Simulation summary

formula; symmetry; case; functional; remark; result; lab value
tantalum molybdenum carbide (TaMoC₂); R3̄m; -; RPBE; -; "average DOS within approximately ±0.2 eV of the Fermi level 0.459 states/eV per atom; mean magnitude of the group velocity on the Fermi surface 5.492 10⁵ m/s"; -
Hf2S2SeTe; -; sheet, -1.2% biaxial strain in its plane; PBE; doubtful; vacuum work function 4.91 eV; -
LuO₇Si₂Y; C2; external pressure of 4.5 GPa; r2SCAN; -; calculated Eg (direct) 5.466 eV; -
tetragonal SiS2; I-42d; +1.5% biaxial strain in the (001) plane, other dimensions held; PBE+D3(BJ); -; "E_strain 1.752 meV atom⁻¹; mean in-plane stress (negative in compression) 0.864 GPa"; -
4H-S₂Sn; P6₃mc; -; PBE+D3(BJ); -; calculated band gap 1.08 eV; band gap 2.22 eV (4-layer polytype, optical absorption)
lithium bismuth oxide (LiBiO₃); R3̄; -; PBEsol; -; "softest optical mode frequency at q = 0 (negative if unstable) 88.41 cm⁻¹; mean electronic dielectric constant ε∞ 5.072; long-wavelength index of refraction (isotropic average) 2.252"; -
RhCo3; R-3m; -; PBEsol; -; calculated band gap 0.00 eV; -
GeHfIn₂O₇; Cm; -; LDA; -; electron band mass 0.36 m_0; -
Ge3Si3N8; C2; +3% shear strain between [010] and [001]; HSE06@PBE; -; calculated Eg (direct) 4.729 eV; -
lithium tantalum niobium oxide (Li₂TaNbO₆); R3; uniaxial [112̄0] strain of -1.2%; PET-OMat-S+D3(BJ) (machine-learned potential); -; "E_strain 0.909 meV atom⁻¹; uniaxial tensile stress (negative in compression) -2.257 GPa"; -
cadmium zinc oxide (CdZnO₂); P4̄m2; uniaxial [100] strain of +1.5%; CHGNet 0.3.0 (machine-learned potential); -; "E_strain 0.809 meV atom⁻¹; uniaxial tensile stress (negative in compression) 1.232 GPa"; -
BKLi₂N₂; I4/mmm; -; RPBE; -; V/N 12.6 Å³ per atom; -